DFT results

GW (G0W0 from PBE) run on GaAlN2 [P4/mmm], -1% uniaxial strain along [001] finished: calculated Eg = 1.77 eV
WC run on HfWO5 [Pmma] finished: polycrystalline shear modulus in the Voigt-Reuss-Hill approximation = 85.23 GPa, Hill Young's modulus EH = 225.1 GPa, Poisson's ratio (Voigt–Reuss–Hill average) = 0.320, longitudinal acoustic velocity (polycrystalline average) = 6.201 km/s, polycrystalline shear wave velocity = 3.188 km/s, θD^el = 457.9 K
LDA run on D022 TaGa₃ finished: average volume per atom = 15.1 Å³/atom; vs expt.: volume = 16.05 Å³/atom (diffraction)
PET-OMat-S (machine-learned potential) run on Fe₃CoB₄ [#7] finished: polycrystalline shear modulus in the Voigt-Reuss-Hill approximation = 132.7 GPa, Hill Young's modulus EH = 338.7 GPa, highest Γ-point phonon frequency of the simulation cell = 738.9 cm^-1, relative energy E_rel (reference: Imm2 ordering) = 10.04 meV atom⁻¹, Poisson's ratio (Voigt–Reuss–Hill average) = 0.277, longitudinal acoustic velocity (polycrystalline average) = 7.803 km/s
GGA-PBE run on aluminium orthoborate [#167], on the lattice of GaBO3 (remark: without LO-TO splitting) finished: ω_max(Γ) = 1149 cm^-1
GGA-PBEsol run on TiO2 [Pnma] (remark: without LO-TO splitting) finished: ω_max(Γ) = 1004 cm^-1; vs expt.: TiO2 (rutile, P42/mnm): highest zone-centre phonon = 826 cm⁻¹ (B2g, highest Raman-active mode)
MACE-MPA-0 (machine-learned potential) run on Mg₂Co₃Ni₃C₂ [#115], -3% biaxial strain in the (001) plane finished: average volume per atom = 10.4 Å³/atom
GGA-PBE run on ScGa₂AlO₆ [#146] finished: length of lattice vector a = 5.093 angstrom, lattice parameter c = 13.58 angstrom, ρ = 5.018 g cm⁻³, average nearest-neighbour interatomic distance = 1.942 angstrom